DFT results

compound & symmetry & system & method & remark & result & measured \\
\hline
rock-salt NbN & - & 12 GPa & PBE & - & D(E) averaged from about 0.2 eV below to about 0.2 eV above E$_{F}$ 0.437 states/eV per atom; average band velocity magnitude at E$_{F}$ 8.752 10⁵ m/s & - \\
Zr$_{5}$Nb$_{3}$ & Pm & lattice parameters set to Ti$_{5}$Nb$_{3}$ values & PBEsol & - & D(E) averaged from about 0.2 eV below to about 0.2 eV above E$_{F}$ 0.989 states/eV per atom & - \\
CsCl-type AlPd & - & uniaxial [110] strain of +1.6%, laterally clamped & PBE & - & D(E) averaged from about 0.2 eV below to about 0.2 eV above E$_{F}$ 0.329 states/eV per atom; energy difference ΔE with respect to the unstrained lattice 2.539 meV atom⁻¹; uniaxial normal stress (compression negative) 3.497 GPa & - \\
V$_{3}$Te$_{4}$ & C2/m & lattice parameters set to V$_{3}$Se$_{4}$ values & r²SCAN & - & D(E) averaged from about 0.2 eV below to about 0.2 eV above E$_{F}$ 0.668 states/eV per atom & - \\
V$_{4}$Zn$_{5}$ & I4/mmm & +1.6% (001) biaxial strain & LDA & - & D(E) averaged from about 0.2 eV below to about 0.2 eV above E$_{F}$ 0.599 states/eV per atom; energy difference ΔE with respect to the unstrained lattice 3.017 meV atom⁻¹; mean in-plane stress σ$_{∥}$ (positive = tensile) 2.909 GPa & - \\
SnSi2 & I4/mmm & - & r²SCAN & - & D(E) averaged from about 0.2 eV below to about 0.2 eV above E$_{F}$ 0.450 states/eV per atom; ΔE (vs. Cm phase) 413.7 meV atom⁻¹ & - \\
Ag$_{8}$S & Immm & relaxed from the Imm2 structure & r²SCAN & - & D(E) averaged from about 0.2 eV below to about 0.2 eV above E$_{F}$ 0.156 states/eV per atom; ΔE (vs. Immm phase) 0.000 meV atom⁻¹ & - \\
ScCu$_{2}$PS$_{2}$ & I4/mmm & ε_[100] = -3%, uniaxial & PBE & - & D(E) averaged from about 0.2 eV below to about 0.2 eV above E$_{F}$ 0.712 states/eV per atom & - \\
Co2AgPd2Si5 & P4mm & - & r²SCAN & - & D(E) averaged from about 0.2 eV below to about 0.2 eV above E$_{F}$ 0.474 states/eV per atom & - \\
TiCoAgAl & P4mm & -1.2% (001) biaxial strain & WC & - & D(E) averaged from about 0.2 eV below to about 0.2 eV above E$_{F}$ 0.889 states/eV per atom; energy difference ΔE with respect to the unstrained lattice 1.458 meV atom⁻¹; mean in-plane stress σ$_{∥}$ (positive = tensile) -1.319 GPa & - \\
ordered Hf$_{0.5}$Ti$_{0.5}$B & Pmc2$_{1}$ & ε_[100] = +2%, uniaxial & rSCAN & - & D(E) averaged from about 0.2 eV below to about 0.2 eV above E$_{F}$ 0.448 states/eV per atom & - \\
AgCu$_{2}$In & F$\bar{4}$3m & 8 GPa & PBEsol & - & D(E) averaged from about 0.2 eV below to about 0.2 eV above E$_{F}$ 0.256 states/eV per atom; average band velocity magnitude at E$_{F}$ 13.09 10⁵ m/s & - \\
GaN & P$\bar{6}$m2 & - & LDA & - & D(E) averaged from about 0.2 eV below to about 0.2 eV above E$_{F}$ 0.288 states/eV per atom; average band velocity magnitude at E$_{F}$ 5.022 10⁵ m/s & - \\
Ti5Nb & Pmmm & - & PBE & - & D(E) averaged from about 0.2 eV below to about 0.2 eV above E$_{F}$ 1.735 states/eV per atom & - \\
La$_{3}$Tl & Pm$\bar{3}$m & - & PBEsol & - & D(E) averaged from about 0.2 eV below to about 0.2 eV above E$_{F}$ 1.332 states/eV per atom; average band velocity magnitude at E$_{F}$ 2.944 10⁵ m/s & - \\
CN$_2$Ta$_2$W & Amm2 & ε$_{biax}$ = +2.4% in the (100) plane & RPBE & - & D(E) averaged from about 0.2 eV below to about 0.2 eV above E$_{F}$ 0.061 states/eV per atom & - \\
CuAl$_{4}$ & C2/m & 10 GPa & PBE & - & D(E) averaged from about 0.2 eV below to about 0.2 eV above E$_{F}$ 0.356 states/eV per atom & - \\
NaAuCl$_{2}$ & P4/mmm & lattice parameters set to NaAgCl$_{2}$ values & r²SCAN & doubtful & D(E) averaged from about 0.2 eV below to about 0.2 eV above E$_{F}$ 0.084 states/eV per atom & - \\
Zr$_{2}$HfCN$_{2}$ & I4/mmm & - & AM05 & - & D(E) averaged from about 0.2 eV below to about 0.2 eV above E$_{F}$ 0.259 states/eV per atom & - \\
AlCu & P$\bar{1}$ & ε_[001] = +1%, uniaxial & r²SCAN & - & D(E) averaged from about 0.2 eV below to about 0.2 eV above E$_{F}$ 0.204 states/eV per atom; energy difference ΔE with respect to the unstrained lattice 0.894 meV atom⁻¹; uniaxial normal stress (compression negative) 2.066 GPa & - \\
Zr3MoN4 & Cmmm & at 3 GPa & PBE+rVV10L & - & D(E) averaged from about 0.2 eV below to about 0.2 eV above E$_{F}$ 0.313 states/eV per atom & - \\
HfZr3Si4 & Pm & on the lattice of HfTi3Si4 & WC & - & D(E) averaged from about 0.2 eV below to about 0.2 eV above E$_{F}$ 0.225 states/eV per atom & - \\
HfZr$_{2}$Nb$_{2}$N$_{5}$ & I4mm & - & PBEsol & - & D(E) averaged from about 0.2 eV below to about 0.2 eV above E$_{F}$ 0.343 states/eV per atom & - \\
Li$_{2}$AuSn & F$\bar{4}$3m & - & PBEsol & - & D(E) averaged from about 0.2 eV below to about 0.2 eV above E$_{F}$ 0.251 states/eV per atom; average band velocity magnitude at E$_{F}$ 10.51 10⁵ m/s; shear modulus (VRH average) 28.60 GPa; modulus of elasticity (Hill average) 74.97 GPa; single-crystal elastic constant C11 80.50 GPa; single-crystal elastic constant C12 58.71 GPa & - \\
Fe$_{4}$PtNi$_{5}$ & P2/m & -3% (100) biaxial strain & PBE & - & D(E) averaged from about 0.2 eV below to about 0.2 eV above E$_{F}$ 0.795 states/eV per atom; spin polarization around the Fermi energy -44.18 %; maximum site-projected spin moment 2.659 Bohr magnetons & - \\
Hf$_{2}$Zr$_{3}$Pb & P$\bar{6}$m2 & lattice parameters set to Hf$_{2}$Zr$_{3}$Ga values & PBE & - & D(E) averaged from about 0.2 eV below to about 0.2 eV above E$_{F}$ 0.713 states/eV per atom & - \\
B2 NiAl & - & - & PBEsol & - & D(E) averaged from about 0.2 eV below to about 0.2 eV above E$_{F}$ 0.419 states/eV per atom; average band velocity magnitude at E$_{F}$ 7.262 10⁵ m/s; shear modulus (VRH average) 78.31 GPa; modulus of elasticity (Hill average) 203.7 GPa; single-crystal elastic constant C11 219.7 GPa; single-crystal elastic constant C12 145.9 GPa & shear modulus 70 GPa (single crystal, aggregate average of measured single-crystal constants), Young's modulus 184 GPa (293 K), C11 211.5 GPa (single crystal), C12 143 GPa (B2, single crystal, 298 K) \\
SrSbP & P4/nmm & +2.4% (001) biaxial strain & PBEsol & doubtful: the k-mesh, or the interpolation on it, may be too coarse & D(E) averaged from about 0.2 eV below to about 0.2 eV above E$_{F}$ 0.113 states/eV per atom & - \\
TiCrN & P3m1 & on the lattice of TiWN & PBEsol & doubtful & D(E) averaged from about 0.2 eV below to about 0.2 eV above E$_{F}$ 0.507 states/eV per atom; average band velocity magnitude at E$_{F}$ 3.101 10⁵ m/s; ħω_p (directional average) 3.445 eV; in-plane Drude plasma frequency 3.430 eV; free-carrier plasma energy in the c direction 3.474 eV; product of resistivity and electron mean free path, averaged over directions 14.44 10⁻¹⁶ Ω m² & - \\
Pt & Fm$\bar{3}$m & 8 GPa & LAK & - & D(E) averaged from about 0.2 eV below to about 0.2 eV above E$_{F}$ 1.765 states/eV per atom; average band velocity magnitude at E$_{F}$ 4.197 10⁵ m/s & - \\
B2 RuGa & - & - & rVV10 & - & D(E) averaged from about 0.2 eV below to about 0.2 eV above E$_{F}$ 0.984 states/eV per atom; average band velocity magnitude at E$_{F}$ 4.441 10⁵ m/s & - \\
Be$_{3}$AlPBi$_{2}$ & P$\bar{6}$m2 & 2 GPa & RPBE & - & D(E) averaged from about 0.2 eV below to about 0.2 eV above E$_{F}$ 0.232 states/eV per atom & - \\